PET-MAD-S 1.6 (machine-learned potential) gives monoclinic NiTi (-4.5% biaxial strain parallel to (010), zero out-of-plane strain) (remark: without LO-TO splitting) a highest Γ-point phonon frequency of 304 cm⁻¹.
GGA-PBEsol gives Ca2TiSnO6 (R3m) a V/N of 12 Å³ per atom.
GGA-PBEsol gives Al1 As2 Ga2 Sb1 (P3m1) (remark: without LO-TO splitting) a highest Γ-point phonon frequency of 335 cm⁻¹.
r2SCAN+D3(BJ) predicts that the tantalum titanium tin selenide TaTi₂SnSe₈ (P2/m) (at a pressure of 4 GPa) has a distance from Ta to its farthest first-shell neighbor of 2.577 Å and a volumetric change of -8.510 %.
GGA-PBE predicts that Pb4SSeTe2 (Pmm2) (+0.8% biaxial strain in the (010) plane) has a V/N of 32 Å³ per atom.
DFT-LDA predicts that a 2D sheet of tungsten molybdenum rhenium sulfide WMoReS₆ (uniaxial strain εyy = +2.4%, y in-plane and ⊥ shortest lattice vector) has a workfunction of 4.6 eV.
GGA-PBE gives the Co-Ni-Cu compound CoNiCu (P3m1) (-1% uniaxial deformation along [11̄00]) an average Poisson strain of 0.313 %.
PET-OMat-S (machine-learned potential) predicts that Ag5CuGaSn (Pmm2) has a K0 of 79 GPa.
GGA-PBEsol predicts that the Fe-Co-Ni compound Fe₃CoNi₈ (Pmmm) has a D(E) averaged from about 0.4 eV below to about 0.4 eV above EF of 0.839 states/eV per atom, a spin polarization near EF of -54.01 % and a largest on-site spin moment of 2.803 μB.
mBJ gives the lutetium rubidium telluride LuRbTe₂ (I4/mcm) a harmonic mean of the directional hole effective masses of 1.136 mₑ.
GGA-PBE predicts that the yttrium scandium gallium nitride YScGa₄N₆ (Cm) has an electron effective mass m* of 0.42 mₑ.
DFT-LDA predicts that the magnesium zinc oxide Mg₂Zn₃O₅ (Imm2) (-2.25% biaxial strain parallel to (001), zero out-of-plane strain) has an electron effective mass m* of 0.26 mₑ.
GGA-PBE predicts that the niobium zirconium nitride Nb₂Zr₂N₃ (I4/mmm) (+1.2% uniaxial deformation along [110]) has a lattice constant a of 4.553 Å, a c lattice constant of 8.749 Å, a theoretical density of 7.515 g/cc, an average nearest-neighbour interatomic distance of 2.180 Å, a minimum first-shell coordination distance d_min of Zr of 2.171 Å and a distance from Zr to its farthest first-shell neighbor of 2.276 Å.
GGA-PBEsol predicts that the tungsten molybdenum nitride WMoN₂ (P3̄m1) ((0001)-plane biaxial strain: -1%) (remark: doubtful: the k-mesh, or the interpolation on it, may be too coarse) has a D(E) averaged from about 0.2 eV below to about 0.2 eV above EF of 0.457 states/eV per atom.
revTPSS gives Cu3Au-type PtCu₃ (at a pressure of 2.5 GPa) a V/N of 12 Å³ per atom.
EAM (force field) predicts that the Pt-Cu-Al compound PtCu₂Al₂ (R3m) (remark: doubtful: it relaxed to a cell whose proportions differ from the given one's by over 8%) has an elastic constant C44 of 32.22 GPa, a ν (Hill average) of 0.355, a polycrystalline longitudinal elastic wave velocity vl of 4.383 km/s, a polycrystalline transverse sound velocity of 2.079 km/s and a ΘD (elastic) of 288.0 K.
GW (G0W0@PBEsol) predicts that sodium fluoride (P6₃/mmc) has a theoretical energy gap of 9.9 eV. When NaF (Fm-3m) is measured, the band gap is 11.9 eV.
SevenNet-l3i5 (machine-learned potential) predicts that F10 P1 Sb1 (P1̄) (remark: doubtful: it includes the strain energy of another functional's geometry) has an E_form of -2.4 eV atom⁻¹.
r²SCAN gives a 2D sheet of Bi2 S1 Se1 Te1 (strained +1.5% along both in-plane axes) (remark: without LO-TO splitting) a highest Γ-point phonon frequency of 219 cm⁻¹.
PBE+U predicts that the europium thulium manganese carbide EuTmMnC₂ (Pnma) has a V/N of 16 Å³ per atom.
HSE predicts that a sheet of Sb2PCl2I has an ionization energy of 5.4 eV.
GGA-PBE gives zincblende zinc monosulfide a V/N of 20 Å³ per atom. When ZnS (F-43m) is measured, the volume is 20.51 Å³/atom (diffraction).
PET-OMAD-S (machine-learned potential) gives Si1 Sn1 (P3̄m1) a V/N of 26 Å³ per atom.
GGA-PBE gives Mn19Fe4C6 (Imm2) an E_form of -0.1 eV atom⁻¹.
GGA-PBE predicts that the indium gallium nitride InGa₂N₃ (P3m1) has a theoretical energy gap of 0.5 eV.
HSE06@PBE predicts that magnesium tin nitride (I4̄2d) has a theoretical energy gap of 2.1 eV. When MgSnN2 (alloy, Fm-3m) is measured, the band gap is 2.3 eV.
CHGNet 0.3.0+D3(BJ) (machine-learned potential) gives the lanthanum titanium oxide La₄Ti₃O₁₂ (R3̄) ((0001)-plane biaxial strain: -1.5%) a V/N of 12 Å³ per atom. In the lab, unstrained La4Ti3O12 (R-3) shows a volume of 12.33 Å³/atom (diffraction).
PET-MAD-S 1.6 (machine-learned potential) predicts that thallium pyrovanadate (P3̄m1) (+2% uniaxial deformation along [11̄00]) has a V/N of 18 Å³ per atom. Experimentally, unstrained Tl4V2O7 (P-3m1) has a volume of 18.17 Å³/atom (293 K, diffraction).
PBE+D4 gives rutile MgF2 (P42/mnm) a V/N of 11 Å³ per atom. In experiments on it, the volume is 10.73 Å³/atom (diffraction).
GGA-PBE gives ZnGeN2 (R-3m) a K0 of 192 GPa.
SCAN gives the Ir-Al-Cu compound IrAl₃Cu₂ (P4mm) (at a pressure of 1.5 GPa) a D(E) averaged from about 0.2 eV below to about 0.2 eV above EF of 0.375 states/eV per atom.
GGA-PBEsol gives TiSiC2 (P63mc) (-1.6% uniaxial strain along [0001]) an average Poisson strain of 0.455 %.